RbScPBr [R3m]
functional: MACE-MPA-0 (machine-learned potential)
elastic constant C44: 16.38 GPa
Poisson's ratio (Hill average): 0.309
longitudinal speed of sound in a polycrystal: 4.100 km/s
transverse speed of sound in a polycrystal: 2.155 km/s
elastic Debye temperature: 235.1 K

In3GaSbAs3 [R3m], +1% biaxial strain in the (0001) plane, other dimensions held
functional: MACE-MPA-0 (machine-learned potential)
energy relative to the unstrained cell: 2.170 meV/atom
mean in-plane stress, positive in tension: 1.143 GPa

ordered Ge<sub>0.25</sub>Si<sub>0.75</sub>O<sub>2</sub> [Pmmm]
functional: HSE06@PBE
computed band gap: 5.98 eV

LiSi<sub>2</sub> [I4/mcm]
functional: optB86b-vdW
density of states within about 0.2 eV of the Fermi level: 0.326 states/eV per atom

caesium chloride (CsCl) [F-43m]
functional: GW (G₀W₀@PBE)
computed smallest direct gap: 7.548 eV
experiment: CsCl (Pm-3m): band gap = 8.2 eV

TiW [Pm-3m], ε<sub>biax</sub> = -0.5% in the (001) plane
functional: PBEsol
lowest optical phonon at the zone centre (negative if imaginary): 247.0 cm⁻¹

Fe3PtNi4 [R-3m]
functional: PBEsol
computed band gap: 0.00 eV

HfIr3 [Pm-3m]
functional: PET-OMat-S (machine-learned potential)
bulk modulus: 271 GPa
experiment: bulk modulus = 279 GPa (powder, high-pressure X-ray diffraction)

ScIn<sub>3</sub>O<sub>6</sub> [R3], ε<sub>biax</sub> = -1.5% in the (0001) plane
functional: PBEsol
lattice constant a: 5.382 Å
lattice constant c: 14.74 Å
density: 6.540 g/cm³
mean distance to the nearest neighbour: 2.090 Å
shortest distance from In to its first shell of neighbours: 2.113 Å
longest distance from In to its first shell of neighbours: 2.262 Å

HgZn<sub>5</sub>S<sub>6</sub> [Pm]
functional: Stillinger-Weber (force field)
bulk modulus: 83 GPa

PbCaSn<sub>2</sub>O<sub>6</sub> [P4/mmm], at 4 gigapascals
functional: PBE
volume: 13.4 Å³ per atom

InGa<sub>2</sub>Bi<sub>3</sub> [P3m1], ε<sub>biax</sub> = -0.8% in the (0001) plane
functional: SevenNet-l3i5 (machine-learned potential)
volume: 35.3 Å³ per atom

Ga<sub>2</sub>AlNAs<sub>2</sub> [P3m1]
functional: PBE
volume: 19.4 Å³ per atom

MnTe [P63/mmc], +1% biaxial strain in the (11-20) plane
functional: PBEsol
mean Fermi velocity: 3.297 10⁵ m/s
largest spin moment on one atom: 3.623 μB
energy relative to the unstrained cell: 0.503 meV/atom
mean in-plane stress, positive in tension: 0.762 GPa
experiment: MnTe (P63/mmc): ordered moment = 4.62 μB (for Mn, at 2 K, by neutron diffraction, on a single crystal)

ordered Mg<sub>0.5</sub>Zn<sub>0.5</sub>Br<sub>2</sub> [P2/m]
functional: PBE+D3(BJ)
remark: without LO-TO splitting
top optical phonon: 284 cm⁻¹

willemite-II trisilicon tetranitride, at 5 gigapascals
functional: HSE06@PBE
computed band gap: 5.57 eV
experiment: Si3N4 (amorphous) at ambient pressure: band gap = 5.0 eV (approximate value)